Calculated properties

When BaAu<sub>2</sub>ThO<sub>4</sub> (C2/m, No. 12) is calculated with DFT-HSE06, the computed band gap is 3.82 eV.
We ran HSEsol on ordered LuOI<sub>0.5</sub>Br<sub>0.5</sub> (Pmma, No. 51) and found that its formation energy is -2.99 eV/atom.
When CsNiTaSe<sub>3</sub> (Cmcm, No. 63) (no spin) is calculated with DFT-r2SCAN, the density is 6.85 g/cm³, the cohesive energy is 4.40 eV/atom and the total density of states (TDOS) at E<sub>F</sub> is 0.26 per eV per atom.
We ran r²SCAN+rVV10 on Ba2Hg (I4/mmm) and found that its net spin moment is 0.00 μB/atom.
In the lab, MnP (Pnma) shows a band gap of 0 eV (a metal, no gap). When MnP (P2<sub>1</sub>3, No. 198) (no spin) is calculated with DFT-PBE, the computed band gap is 0.38 eV.
We ran DFT-r2SCAN on LaC<sub>8</sub> (Fddd, No. 70) and found that its net spin moment is 0.00 μB/atom.
When MnFeB (P4/mbm) is calculated with DFT-r2SCAN, the B<sub>0</sub> is 171 GPa.
We ran DFT-r2SCAN on U3Rh2CuZn3 (P-62m) and found that its density is 11.68 g/cm³, its cohesive energy is 4.31 eV/atom and its total density of states (TDOS) at E<sub>F</sub> is 1.026 per eV per atom.
We ran DFT-r2SCAN on LaNiHgH<sub>2</sub> (P6<sub>3</sub>/mmc, No. 194) and found that its H s partial density of states at the Fermi level is 0.016 per eV per atom of any kind.
We ran DFT-PBE on LaBiTe<sub>3</sub> (R3m, No. 160) and found that its density is 6.27 g/cm³, its energy relative to competing phases is 73 meV/atom and its cohesive energy is 3.65 eV/atom.
We ran r²SCAN+rVV10 on MnFeSe2 (Pccm) and found that its density is 5.00 g/cm³, its energy relative to competing phases is 76 meV/atom and its cohesive energy is 4.03 eV/atom.
We ran r²SCAN+rVV10 on CsNbW2Se6 (P-62m) and found that its formation energy is -0.91 eV/atom.
When CsCuSe4 (P21) is calculated with DFT-r2SCAN, the average volume per atom is 31.5 Å³ per atom.
We ran r²SCANh on PbAuO<sub>2</sub>Br (Cmcm, No. 63) and found that its net spin moment is 0.00 μB/atom.
When MnSO<sub>4</sub> (I4<sub>1</sub>/amd, No. 141) is calculated with r²SCAN+U, the net spin moment is 0.00 μB/atom.
We ran DFT-r2SCAN on perovskite-type DyRh3B (remark: 4f moments left out; the magnetic order is undecided) and found that its maximum atomic magnetic moment μ<sub>max</sub> is 0.20 μ_B, its saturation magnetisation μ_0M_s is 0.09 T, its absolute DOS spin polarization at E<sub>F</sub> is 2 % and its energy by which FM order is favored over the best competing order is 2 meV per magnetic atom.